DFT results

Q: What does LAK give for trigonal tristrontium diphosphide (space group #164)?
A: The cell volume per atom is 32.4 Å³ per atom.

Task: estimate the r²SCAN+rVV10 result for InAl4As5 (space group I-4).
Answer: cell volume per atom 23.6 Å³ per atom

Q: What does GGA-PBE give for monoclinic LuSbO₄ (space group #14)?
A: The cell volume per atom is 13.1 Å³ per atom.

Q: What does r²SCAN+U give for AgCoCl4 (space group P2/m)?
A: The cell volume per atom is 23.8 Å³ per atom.

Q: What does r²SCAN+U+rVV10 give for trigonal MnSiTeO₆ (space group #149)?
A: The cell volume per atom is 10.7 Å³ per atom.

Q: What does r²SCAN give for LuPa2Sc2Pt5 (space group P21/m)?
A: The cell volume per atom is 20.6 Å³ per atom.

Task: estimate the r²SCAN+U result for monoclinic Mg₂Mn₅O₁₂ (space group #10).
Answer: cell volume per atom 11.0 Å³ per atom

Q: What does r²SCAN give for Mn6Ir2N (space group P4/mmm)?
A: The cell volume per atom is 13.0 Å³ per atom.

Q: What does r²SCAN give for rhombohedral La₂Fe₅Ge₂ (space group #166)?
A: The cell volume per atom is 17.2 Å³ per atom.

Q: What does rev-vdW-DF2 give for trigonal bismuth telluride iodide (space group #156)?
A: The cell volume per atom is 38.3 Å³ per atom.

Task: estimate the r²SCAN+U result for monoclinic Fe₃VO₄(OH)₄ (space group #8).
Answer: cell volume per atom 9.3 Å³ per atom

Q: What does HSE give for monoclinic sodium triborate (space group #5)?
A: The cell volume per atom is 11.3 Å³ per atom.
In the lab, NaB3O5 (P21/c) shows a volume of 11.12 Å³/atom (diffraction).

Task: estimate the GGA-PBE result for rhombohedral Li₆AlSi (space group #166).
Answer: cell volume per atom 15.6 Å³ per atom

Q: What does r²SCAN give for tetragonal La₄SbTe₇ (space group #115)?
A: The cell volume per atom is 32.1 Å³ per atom.

Q: What does GGA-PBE give for tetragonal Er₂Pd₂In (space group #127)?
A: The cell volume per atom is 21.8 Å³ per atom.

Task: estimate the r²SCAN+rVV10 result for YThTeBr5 (space group Pm).
Answer: cell volume per atom 30.9 Å³ per atom

Q: What does GGA-PBE give for trigonal Tl₂PtF₆ (space group #164)?
A: The cell volume per atom is 18.1 Å³ per atom.

Q: What does r²SCAN+U give for Cs2AgNiF6 (space group Cmcm)?
A: The cell volume per atom is 16.3 Å³ per atom.

Q: What does r²SCAN give for tetragonal Mg₃Sc₂Si₃O₁₂ (space group #122)?
A: The cell volume per atom is 10.5 Å³ per atom.

Q: What does r²SCAN+rVV10 give for CsTl4ClF4 (space group P-1)?
A: The cell volume per atom is 25.4 Å³ per atom.

Task: estimate the r²SCAN result for orthorhombic Li₄Sm₃Sn₄ (space group #71).
Answer: cell volume per atom 23.2 Å³ per atom

Q: What does r²SCAN+U+rVV10 give for tetragonal Mn(BF₄)F (space group #82)?
A: The cell volume per atom is 11.7 Å³ per atom.

Task: estimate the r²SCAN result for orthorhombic Rb₂SrS₂ (space group #72).
Answer: cell volume per atom 38.1 Å³ per atom

Q: What does GGA-PBE give for rhombohedral RbLuSe₂ (space group #166)?
A: The cell volume per atom is 30.0 Å³ per atom.
Experiment gives RbLuSe2 (R-3m) a volume of 29.06 Å³/atom (153 K, diffraction).